Simulation summary

LuGaO3 (No. 155), at the lattice parameters of ScGaO3 by TASK → calculated direct band gap 5.517 eV
KAlS2 (No. 119) by DFT-PBEsol → average volume per atom 22.2 Å³ per atom
Cu2HgSiSe2Te2 (No. 42) by DFT-r2SCAN → ΔHf -0.24 eV atom⁻¹
Nb2Mo2CN3 (No. 6) by DFT-PBEsol → average volume per atom 10.4 Å³ per atom
Hg2Cd3S4Se (No. 160), under biaxial strain of +3% in the (0001) plane, other dimensions fixed by DFT-PBEsol → lowest zone-centre optic mode frequency (negative when imaginary) 23.15 1/cm
ordered SnSe1.75S0.25 (No. 160) by DFT (LDA) → calculated band gap Eg 0.00 eV
Ga3AlPAs3 (No. 156) by GFN1-xTB (tight binding) → lowest zone-centre optic mode frequency (negative when imaginary) 41.28 1/cm
Al2C (No. 194) by PBEsol+D3(BJ) → average volume per atom 12.8 Å³ per atom
CsInH4 (No. 216) by PET-OMAD-S (machine-learned potential) → ΔHf -0.07 eV atom⁻¹
Sc3In2AlN6 (No. 164) by DFT-PBEsol → lowest zone-centre optic mode frequency (negative when imaginary) 76.09 1/cm, one-third of the trace of the high-frequency dielectric tensor 8.694, average lattice thermal conductivity at 300 K 8.254 W m-1 K-1, lattice thermal conductivity perpendicular to the c axis at 300 K 9.429 W m-1 K-1, lattice thermal conductivity in the c direction at 300 K 5.904 W m-1 K-1, κl,avg (300 K, no isotope scattering) 8.260 W m-1 K-1
Zr2SnS5Se (No. 156), at a pressure of 3 GPa by HSE06+D3(BJ) → calculated direct band gap 1.821 eV
RbSrCaO6I (No. 146), at a pressure of 10 GPa by PET-OMat-S (machine-learned potential) → average volume per atom 14.7 Å³ per atom
inverse Heusler Fe2NiSi by PBEsol+SOC → magnetization M 1.16 Bohr magnetons per atom; vs experimental value: saturation moment per atom = 1.025 μB (inverse Heusler, Hg2CuTi type, SQUID magnetometry)
Cd2MgSTe2 (No. 156) by HISS → calculated band gap Eg 1.65 eV
LaAu2Ge2 (No. 139) by LDA (VWN) → DOS within ~0.2 eV of EF 0.290 states/eV per atom
Ir3In2Al (No. 123), +3.6% equibiaxial strain in (001) by r²SCAN+SOC → average volume per atom 16.0 Å³ per atom
Ga2TaNbO8 (No. 65) by DFT-r2SCAN → hole effective mass (harmonic mean over directions) 1.745 m0
Ce3Ni2O6 (No. 139) by r²SCAN-L → DOS within ~0.4 eV of EF 0.890 states/eV per atom, spin polarisation in the vicinity of the Fermi level 68.74 %, maximum local spin moment 0.755 μB
ordered Na0.5Rb0.5O (No. 44) by MACE-MPA-0 (machine-learned potential) → bulk elastic modulus 24 GPa
BaSrAsI (No. 160), under biaxial strain of +1.6% in the (11-20) plane, other dimensions fixed by DFT-r2SCAN → strain-induced change in total energy 3.822 meV/atom, ⟨σ∥⟩ (tension positive) 0.942 GPa
IrPd (No. 123) by HISS → DOS within ~0.2 eV of EF 0.704 states/eV per atom, average Fermi velocity 5.681 10⁵ m/s
BaHfAu2Ga2 (No. 187) by DFT-PBEsol → ab-plane ρ × λ 20.14 10⁻¹⁶ Ω m², (ρλ)_c 29.11 10⁻¹⁶ Ω m², Poisson's ratio (Hill) 0.301, polycrystalline longitudinal elastic wave velocity vl 3.540 km/s, vt (polycrystal) 1.889 km/s, Debye temperature (elastic) 223.4 K
RbIrSe2 (No. 166) by PET-OMAD-S (machine-learned potential) → bulk elastic modulus 66 GPa
Be2Zn2SeS3 (No. 8) by DD-RSH-CAM → calculated band gap Eg 4.53 eV
AlIn3P3Sb (No. 6) by DFT-r2SCAN → ΔHf -0.37 eV atom⁻¹
HfZrPt2S8 (No. 12) by r²SCAN+D3(BJ) (remark: doubtful) → electron effective mass m* 0.57 m0
ZnI2 (P-3m1), on the lattice of ZnAt2 by PET-MAD-S 1.6+D3(BJ) (machine-learned potential) (remark: without LO-TO splitting) → top zone-centre optical mode 162 1/cm
MgCdZnSe3 (No. 44) by DFT-PBEsol (remark: doubtful) → static εr 9.5
Au2HgSiS4 (No. 121) by DFT-PBEsol → average volume per atom 21.5 Å³ per atom
NaGaAs (No. 12), at a pressure of 6 GPa by DFT (LDA) (remark: without LO-TO splitting) → top zone-centre optical mode 295 1/cm
Ti2ZnN (No. 166) by optB88-vdW → average volume per atom 13.1 Å³ per atom
Nb3Cu2 (No. 139) by DFT-HSE06 (remark: doubtful: it includes the strain energy of another functional's geometry) → ΔHf 0.04 eV atom⁻¹